First-principles data

HSE06 gives CrRu2 (I4/mmm, No. 139) a calculated energy band gap of 0.00 eV.

PBEsol predicts that CaAuGe (P-6m2) (on the lattice of BaAuGe) has a calculated energy band gap of 0.00 eV.

r2SCAN gives wolframite-type InVO4 (P2/c) (+1.5% biaxial strain in the (100) plane, other dimensions held) a calculated energy band gap of 1.91 eV.

In the lab, unstrained ZrN (NaCl type, Fm-3m) shows a band gap of 0 eV (a metal, no gap). HSE06 gives rocksalt ZrN (-1.6% isotropic strain within the (110) plane) a calculated energy band gap of 0.00 eV.

vdW-DF3-opt2 predicts that MgBeGe2P4 (I-4, No. 82) (-2.4% isotropic strain within the (001) plane) has a calculated energy band gap of 1.01 eV.

HSE12s predicts that ZrTiSn2C4 (P3m1, No. 156) has a calculated energy band gap of 1.78 eV.

HSE06 gives TiGa2Al3 (P-4m2, No. 115) a calculated energy band gap of 0.00 eV.

HSE12 predicts that Ag3O (P-31m, No. 162) (remark: doubtful) has a calculated energy band gap of 0.43 eV.

MS0 gives CdZn3S2Se2 (R3m, No. 160) a calculated energy band gap of 1.26 eV.

PBEsol gives YZrCu2Al2 (P-6m2) a calculated energy band gap of 0.00 eV.

r2SCAN+rVV10 predicts that SnPtS2Se2 (Imm2) has a calculated energy band gap of 0.59 eV.

When unstrained CdP2 (P43212) is measured, the band gap is 2.02 eV (single crystal, 293 K). HSE06 gives α-CdP2 (-2.4% isotropic strain within the (001) plane) a calculated energy band gap of 2.07 eV.

HSE06 predicts that BaHfV2O8 (P-3m1, No. 164) (+1% isotropic strain within the (10-10) plane) has a calculated energy band gap of 4.55 eV.

HSE06 predicts that Sc4CN (P2/m, No. 10) has a calculated energy band gap of 0.00 eV.

r2SCAN0+SOC predicts that Li2Nb2Se3S (P3m1, No. 156) has a calculated energy band gap of 1.77 eV.

Experimentally, Au (Fm-3m) has a band gap of 0 eV (a metal, no gap). HSE06 gives Au (I4/mmm, No. 139) a calculated energy band gap of 0.00 eV.

PBEsol gives PdWP2 (P6_3/mmc, No. 194) a calculated energy band gap of 0.00 eV.

MN12-SX predicts that KPN2 (Fd-3m, No. 227) has a calculated energy band gap of 3.73 eV.

Experiment gives unstrained SnO2 (P42/mnm) a band gap of 3.59 eV. ωB97X gives rutile SnO2 (+1.5% isotropic strain within the (100) plane) a calculated energy band gap of 7.63 eV.

HISS+SOC gives CaCd2ZnTe4 (R3m) a calculated energy band gap of 1.69 eV.

HSE12s+SOC predicts that La4Ga4O4Se3S5 (Pm, No. 6) has a calculated energy band gap of 2.90 eV.

HSE06 predicts that CsP3 (I4/mcm, No. 140) has a calculated energy band gap of 2.04 eV.

r2SCAN predicts that BSi2As (I-42d, No. 122) (+1% isotropic strain within the (100) plane) has a calculated energy band gap of 0.24 eV.

rVV10 predicts that WMo2S5Te (P3m1, No. 156) has a calculated energy band gap of 0.00 eV.